Within DFT (PBE), EuPdPtAs2 (P4/nmm) (-3% biaxial strain in the (001) plane) (remark: doubtful: the k-mesh, or the interpolation on it, may be too coarse) is found to have a density of states within about 0.2 eV of the Fermi energy of 0.938 states/eV per atom and a spin polarisation of the electronic states near the Fermi level of 59.69 %. Ni6 Sb1 Se2 (I4mm) was studied in DFT (PBE), where its density of states within about 0.2 eV of the Fermi energy equals 0.933 states/eV per atom. Fe1 Ni1 (R$\bar{3}$m) was studied in DFT (PBEsol), where its density of states within about 0.2 eV of the Fermi energy equals 0.849 states/eV per atom, its avg. Fermi velocity v$_F$ equals 3.599 10⁵ m/s, its spin polarisation of the electronic states near the Fermi level equals -51.84 % and its highest spin magnetic moment among all atomic sites equals 2.460 Bohr magnetons. As measured, Fe1 Ni1 (alloy, Fm-3m) has an ordered moment of 2.6 μB (for Fe, neutron diffuse scattering). Ag1 Mn3 Ni2 P3 (Amm2) (-1.6% (001) biaxial strain) was studied in RPBE, where its density of states within about 0.2 eV of the Fermi energy equals 0.614 states/eV per atom, its spin polarisation of the electronic states near the Fermi level equals -27.02 % and its highest spin magnetic moment among all atomic sites equals 2.229 Bohr magnetons. A 2D sheet of ordered NbSe$_{0.5}$Te$_{1.5}$ was studied in r2SCAN meta-GGA, where its density of states within about 0.2 eV of the Fermi energy equals 0.684 states/eV per atom. Within r2SCAN+rVV10, Ni3SnBi (P-6m2) is found to have a density of states within about 0.2 eV of the Fermi energy of 0.581 states/eV per atom. Within DFT-LDA, rock-salt GdBi (+1.6% (111) biaxial strain, out-of-plane dimension fixed) (remark: doubtful) is found to have a density of states within about 0.2 eV of the Fermi energy of 0.157 states/eV per atom and a spin polarisation of the electronic states near the Fermi level of 16.19 %. C2 Nb2 Sr1 (P2/m) (+2% (010) biaxial strain) was studied in BLYP, where its density of states within about 0.2 eV of the Fermi energy equals 0.626 states/eV per atom, its energy relative to the unstrained structure equals 11.79 meV per atom and its average in-plane stress (tensile positive) equals 4.786 GPa. As1 I1 Zn2 (R$\bar{3}$m) was studied in DFT (PBE), where its density of states within about 0.2 eV of the Fermi energy equals 0.250 states/eV per atom and its avg. Fermi velocity v$_F$ equals 6.337 10⁵ m/s. rock-salt SiC (+3% (001) biaxial strain) was studied in WC, where its density of states within about 0.2 eV of the Fermi energy equals 0.152 states/eV per atom and its avg. Fermi velocity v$_F$ equals 5.347 10⁵ m/s. Within DFT (PBEsol), Ag3 Li2 (I4/mmm) (+1.6% (001) biaxial strain) (remark: doubtful: the k-mesh, or the interpolation on it, may be too coarse) is found to have a density of states within about 0.2 eV of the Fermi energy of 0.283 states/eV per atom. Within r2SCAN+rVV10, Fe4SeTe3 (P4mm) (-4.5% uniaxial strain along [100]) is found to have a density of states within about 0.2 eV of the Fermi energy of 0.526 states/eV per atom, a spin polarisation of the electronic states near the Fermi level of 37.89 % and a highest spin magnetic moment among all atomic sites of 2.578 Bohr magnetons. Within r2SCAN meta-GGA, simple cubic Ge is found to have a density of states within about 0.2 eV of the Fermi energy of 0.438 states/eV per atom, an avg. Fermi velocity v$_F$ of 14.68 10⁵ m/s, an isotropic shear modulus μ (Hill approximation) of 30.68 GPa, a Hill-averaged Young's modulus of 81.69 GPa, an elastic constant C$_{11}$ of 168.7 GPa and an elastic constant C$_{12}$ of 36.63 GPa. Experiment gives Ge (Fd-3m) a shear modulus of 56.46 GPa and a Young's modulus of 132 GPa. Within DFT-LDA, C3 Pb2 Si3 Sn2 (R3m) is found to have a density of states within about 0.2 eV of the Fermi energy of 0.329 states/eV per atom. Hf1 N4 Nb2 W1 (P2/m) was studied in r2SCAN meta-GGA, where its density of states within about 0.2 eV of the Fermi energy equals 0.433 states/eV per atom. Within SCAN, Co1 Ni1 Si2 (P4/mmm) (-3.6% (100) biaxial strain) is found to have a density of states within about 0.2 eV of the Fermi energy of 0.516 states/eV per atom, an energy relative to the unstrained structure of 16.02 meV per atom and an average in-plane stress (tensile positive) of -4.999 GPa.